Task: estimate the PBEsol result for cubic Mn-Ni-Li compound MnNi2Li (space group Fm-3m).
Answer: B_0 132 GPa

Task: estimate the r2SCAN result for trigonal Co-Pt compound Co2Pt (space group P-3m1) (+2% biaxial strain in the (0001) plane, other dimensions held).
Answer: calculated electronic band gap 0.00 eV

Task: estimate the MS-B86bl result for tetragonal Sc-Ti-Mn compound ScTi2Mn3 (space group P4/mmm) (remark: doubtful).
Answer: magnetization M 0.57 Bohr magnetons per atom

Task: estimate the PBEsol result for orthorhombic Fe-Pd-Ni compound Fe2PdNi5 (space group Pbam) (-0.5% biaxial strain in the (001) plane).
Answer: mean atomic volume 11.2 A^3/atom

Q: What does r2SCAN give for Ta3Co4Ge4 (space group Immm)?
A: The crystal density is 11.83 g cm⁻³, the average nearest-neighbor distance ⟨d_NN⟩ is 2.409 angstrom, the unit-cell edge length a is 3.750 angstrom, the lattice constant b is 6.462 angstrom, the lattice parameter c is 12.39 angstrom and the mean first-shell distance ⟨R⟩ for the Ta site is 2.739 angstrom.

Task: estimate the GFN1-xTB (tight binding) result for tetragonal Ir-Cu compound Ir8Cu (space group I4/mmm).
Answer: B_0 169 GPa

Q: What does SevenNet-0 (machine-learned potential) give for monoclinic calcium aluminum niobium oxide Ca2AlNbO6 (space group C2/m)?
A: The E_f is -2.98 eV/atom.

Task: estimate the r2SCAN result for cubic MnTe2 (manganese ditelluride) (space group Fd-3m) (remark: doubtful: it includes the strain energy of another functional's geometry).
Answer: E_f -0.40 eV/atom
When MnTe2 (Pa-3) is measured, the formation enthalpy is -125 kJ/mol (at 298 K, from electromotive forces at 300–450 K).

Q: What does SevenNet-l3i5 (machine-learned potential) give for tetragonal In5GeS4 (space group I4/m)?
A: The Hill shear modulus is 19.73 GPa, the Young's modulus (Voigt–Reuss–Hill average) is 51.28 GPa, the C11 is 79.05 GPa, the C12 is 22.31 GPa, the C13 is 23.58 GPa and the C33 is 87.95 GPa.

Q: What does r2SCAN+D3(BJ) give for orthorhombic AgC6F5 (pentafluorophenylsilver) (space group Cmcm) (+3.38% shear strain between [001] and [100])?
A: The m_e* is 1.41 mₑ.

Q: What does MACE-MPA-0 (machine-learned potential) give for orthorhombic Mn-Co-Ni compound MnCo2Ni5 (space group Cmmm) (remark: without LO-TO splitting)?
A: The top zone-centre optical mode is 272 cm⁻¹.

Task: estimate the r2SCAN result for Mn6Ga2C (space group Fm-3m) (remark: doubtful).
Answer: mean atomic volume 12.3 A^3/atom